According to r²SCAN+rVV10, SnZnO2 (P4mm, #99) (at 4.5 GPa) has a theoretical E_gap of 0.99 eV.

At the RPBE level, Nb7Ni6 (R-3m, #166) shows a V/N of 14.8 Å3/atom.

According to GGA-PBEsol, YNi2Ge2 (I4/mmm, #139) has a V/N of 15.6 Å3/atom.

According to GGA-PBE, LiCdPO4 (I-4, #82) has a heat of formation of -2.06 eV/atom.

In the lab, Ir (Fm-3m) shows a product of resistivity and mean free path of 3.8 10⁻¹⁶ Ω m² (film, 295 K, by Fuchs' model, Fuchs-Sondheimer fit of resistivity against thickness). According to vdW-DF-C09, fcc Ir (Fm-3m, #225) (at 4.5 GPa) has a mean density of states in a window of roughly ±0.2 eV centred on E_F of 0.906 states/eV per atom, an average v_F of 8.011 10⁵ m/s, an intraband plasma frequency ω_p (isotropic average) of 10.87 eV and a directionally averaged resistivity–mean free path product of 3.632 10⁻¹⁶ Ω m².

At the LDA level, SiGe (P63/mmc, #194) shows a V/N of 17.2 Å3/atom.

At the GGA-PBE level, HfZrGe2O8 (I-4) (-4.5% biaxial strain in the (001) plane) (remark: doubtful: the result may have an error that comes from the set-up or the analysis) shows an average electron effective mass of 0.95 m_e.

According to GGA-PBE, TaVS5 (Pm, #6) (at 7.5 GPa) (remark: doubtful: it relaxed to a cell whose proportions differ from the given one's by over 8%) has a V/N of 18.5 Å3/atom.

According to r²SCAN, AlBP2 (P3m1, #156) (-1% biaxial strain in the (0001) plane) has a hole effective mass (harmonic mean over directions) of 0.433 m_e, an E(ε) − E(0) of 2.609 meV atom⁻¹ and an average in-plane normal stress (+ tensile, − compressive) of -2.576 GPa.

According to PET-OMAD-S (machine-learned potential), YMg (Pm-3m, #221) (on the lattice of YZn) has a modulus of rigidity (Hill average) of 30.94 GPa, a Hill Young's modulus E_H of 82.04 GPa, a C11 of 91.67 GPa, a C12 of 71.95 GPa, a C44 of 63.24 GPa and an isotropic Poisson ratio (VRH) of 0.326.

At the GGA-PBEsol level, InGaAlP3 (P3m1, #156) (remark: doubtful) shows a mean electronic dielectric constant ε_∞ of 9.982 and an isotropically averaged refractive index n(λ → ∞) of 3.159.

According to r²SCAN, a two-dimensional structure of VS2 (+0.75% uniaxial strain in its plane, at right angles to a shortest lattice vector) has a min. optical phonon freq. at Γ (imag. as negative) of 204.9 cm^-1.